## NiCuAl3, slab model of the (11-20) surface, ≈8 Å thick, Al → Co substitution at the outermost Al sites
GGA-PBEsol results
magnetic moment: 0.11 μB per atom

## Co5Ag3 (Imm2), (100) surface, film 3.9 angstroms in thickness
r²SCAN results
magnetic moment: 1.23 μB per atom

## La2Pd2Cu (C2/m), substitutional Mn on the Cu site (MnCu), 1 in every 6 substituted
HSE results
density of electronic states g(E) within roughly 0.4 eV on either side of the Fermi level: 0.583 states/eV per atom
DOS spin polarization near E_F: -0.26 %
total spin moment m_s of the cell: 4.611 Bohr magnetons
maximum site-projected spin moment: 4.526 Bohr magnetons

## Zr2Pd2InSb (I-42d)
LAK results
remark: doubtful: it includes the strain energy of another functional's geometry
ΔE_f: -0.68 eV per atom

## MgCd2Se3 (C2/m), (110) surface, film 11.2 angstroms in thickness
HSE results
mean nearest-neighbour distance: 2.650 angstrom
separation of the film's two opposite outermost atomic planes: 10.46 angstrom
min. internuclear distance: 2.493 angstrom

## MgCdTe2 (Pmc2_1), (110) surface, film 15.8 angstroms in thickness
r²SCAN results
calculated E_gap: 2.23 eV

## A15 Nb3Sn (Pm-3n), Sb substituting for Nb, 1 in 24
OFR2 results
remark: doubtful: it includes the strain energy of another functional's geometry
ΔE_sub: 0.41 eV

## TiTaCN (R3m)
GGA-PBEsol results
density of electronic states g(E) within roughly 0.4 eV on either side of the Fermi level: 0.328 states/eV per atom

## K2CaBr4 (C2/m), (100) surface, 18.3 Å film
r2SCAN+D3(BJ)-ATM results
valence band maximum below the vacuum level: 6.30 eV

## La2Pd4Zn3In (P-4m2)
OFR2 results
density of electronic states g(E) within roughly 0.4 eV on either side of the Fermi level: 0.617 states/eV per atom

## InGaN2 (Amm2), substitutional Zn on the In site (ZnIn) (site 2 of 3), 1 in every 8 substituted
LDA results
calculated width of the largest electronic gap close to E_F: 0.517 eV
calculated energy gap between occupied and unoccupied states: 0.000 eV
measured: In0.5Ga0.5N (alloy, wurtzite, P63mc): band gap 1.75 eV (film, 295 K, optical absorption)

## Y2CuTe, slab model of the (010) surface, around 11 Å in thickness, indices relative to the ordered structure's axes, outermost Te exchanged for Se
PBEsol+SOC results
density of electronic states g(E) within roughly 0.2 eV on either side of the Fermi level: 0.727 states/eV per atom

## La2NiPdZn (Cm)
MACE-MPA-0 (machine-learned potential) results
compression modulus: 65 GPa

## Ti3Ru8Al5 (I4mm), neutral Ru vacancy defect (VRu) (site 4 of 4), supercell size: 32 atoms
HSE results
density of electronic states g(E) within roughly 0.4 eV on either side of the Fermi level: 0.397 states/eV per atom

## K2BeGeTe4 (I-4), neutral Te vacancy defect (VTe), 32-atom supercell, elemental reference states
MACE-MPA-0 (machine-learned potential) results
defect formation enthalpy ΔH_f: 0.84 eV

## ZrSnS2Se2 (Cm)
LDA results
calculated E_gap: 0.00 eV

## Zr4SnC2Se (P-6m2), (11-20) surface, film 8.5 angstroms in thickness
r²SCAN results
density of electronic states g(E) within roughly 0.2 eV on either side of the Fermi level: 0.462 states/eV per atom

## AlGa4NP4 (Cm)
HSE06@PBE results
calculated E_gap: 1.00 eV

## Zr3NbC2N2 (P-6m2)
GGA-PBEsol results
volume: 11.8 Å3/atom

## Fe5Rh3 (Im-3m)
LDA results
volume: 12.2 Å3/atom

## RuIr6Ni (P4/mmm), neutral Ir vacancy defect (VIr) (next to 8 Ir and 4 Ni), supercell size: 32 atoms
HSE results
density of electronic states g(E) within roughly 0.4 eV on either side of the Fermi level: 0.857 states/eV per atom

## PbSn5Se5S (Cm)
GGA-PBEsol results
remark: doubtful: the cell and its end members may not have kept one structure
ΔE_mix vs. C2/m PbSn5Se6 and C2/m PbSn5S6: 2.550 meV atom⁻¹

## Ba4SbSe2Br (I4/mmm), S substituting for Se, 1 in 8
HSE results
calculated width of the largest electronic gap close to E_F: 1.173 eV
calculated energy gap between occupied and unoccupied states: 1.173 eV

## Mg2Cd3Te5 (R3m), (11-20) surface, film 6.9 angstroms in thickness
r²SCAN results
surface energy: 0.34 J m-2